| Formula | Space group | System | lab value | Theory | Remark | Result |
|---|---|---|---|---|---|---|
| dilithium sulfide | P6_3/mmc, No. 194 | - | Li2S (Fm-3m): volume = 15.62 Å³/atom (diffraction) | WC | - | average volume per atom 14.0 Å³ per atom |
| NbAsP | Cm, No. 8 | - | - | PW91 | - | electronic DOS in a window of about ±0.4 eV centered on the Fermi energy 0.150 states/eV per atom |
| sodium iron arsenide | P4/nmm, No. 129 | +1.2% biaxial strain parallel to (001) | - | PBEsol | - | lattice strain perpendicular to the (001) planes -1.254 % |
| Mg3Se2S | Cmc2_1, No. 36 | +1.5% biaxial strain parallel to (010) | - | PBEsol | - | a-axis lattice constant 12.66 angstrom; b-axis length 7.073 angstrom; lattice parameter c 6.753 angstrom; density 2.888 g/cm³; avg. NN distance rNN 2.496 angstrom; minimum first-shell distance around S 2.455 angstrom |
| GeScInS4 | R3m, No. 160 | - | - | LDA | - | average volume per atom 20.4 Å³ per atom |
| cubic lanthanum sesquioxide | - | - | - | PBEsol | - | me* 0.64 m₀ |
| LiNb2AgO6 | R32 | - | - | PBE | - | computed smallest direct gap 1.384 eV |
| Pb2FeBiO6 | Fm-3m | at 5 GPa | - | PW91 | not the ground state | net magnetization 0.29 μB/atom |
| Ca6CoPdTi2O12 | R32, No. 155 | - | - | PBE | doubtful: a missing or small moment may come from starting with too little spin, or none | electronic DOS in a window of about ±0.4 eV centered on the Fermi energy 0.372 states/eV per atom; DOS spin polarization near EF -32.69 %; max. atomic spin moment ms 2.584 Bohr magnetons |
| LaNi4Cu | P-6m2, No. 187 | +0.5% strain applied along the [0001] axis | - | LDA | - | electronic DOS in a window of about ±0.2 eV centered on the Fermi energy 1.013 states/eV per atom; max. atomic spin moment ms 0.000 Bohr magnetons |
| otavite (CdCO3) | R-3c | +3% biaxial strain in the (0001) plane | - | PBEsol | - | directional harmonic mean hole mass ⟨1/mh*⟩⁻¹ 1.660 m₀; energy difference ΔE with respect to the unstrained lattice 10.33 meV per atom; direction-averaged in-plane stress σip (positive for tension) 4.942 GPa |
| Lu3Sc5Te | P-62m, No. 189 | - | - | r2SCAN | - | a-axis lattice constant 8.618 angstrom; lattice parameter c 3.626 angstrom; density 6.247 g/cm³; avg. NN distance rNN 3.105 angstrom |
| AuCuSn8 | C222, No. 21 | - | - | LDA | doubtful | electronic DOS in a window of about ±0.2 eV centered on the Fermi energy 0.460 states/eV per atom |
| TiAlCo6 | P4/mmm | - | - | PBE | - | average volume per atom 11.5 Å³ per atom |
| Sr2SbNbO6 | P4/mmm, No. 123 | - | - | SevenNet-0 (machine-learned potential) | - | softest optical mode frequency at q = 0 (negative if unstable) -66.57 cm⁻¹ |
| In2AlNP2 | P3m1, No. 156 | - | - | PBEsol | - | a-axis lattice constant 3.841 angstrom; lattice parameter c 9.516 angstrom; density 4.543 g/cm³; avg. NN distance rNN 2.278 angstrom |
| BaSrNb2O6 | Fm-3m, No. 225 | - | - | SevenNet-l3i5 (machine-learned potential) | - | average volume per atom 14.0 Å³ per atom |
| TaRuRhCo | Pmmm | - | - | PET-OMat-S (machine-learned potential) | - | softest optical mode frequency at q = 0 (negative if unstable) 128.1 cm⁻¹ |
| B2 YAg | - | - | bulk modulus = 70.1 GPa (single crystal, from measured single-crystal elastic constants) | PBEsol | - | incompressibility 75 GPa |
| GaAlBN3 | Cm | at 16 GPa | - | HSE06@PBE | - | computed smallest direct gap 3.918 eV |
| TaNbO4 | Pmmm, No. 47 | -0.5% strain applied along the [010] axis | - | PET-OMat-S (machine-learned potential) | - | average volume per atom 12.1 Å³ per atom |
| In2AlPAs2 | Cm, No. 8 | - | - | LDA | - | computed energy band gap 0.67 eV |
| PdPt2Ni | Pmmm, No. 47 | -3.6% strain applied along the [010] axis | - | LDA | doubtful | average volume per atom 13.5 Å³ per atom |
| AsSbNP | P3m1 | - | - | WC | doubtful: it includes the strain energy of another functional's geometry | E_form 0.60 eV atom⁻¹ |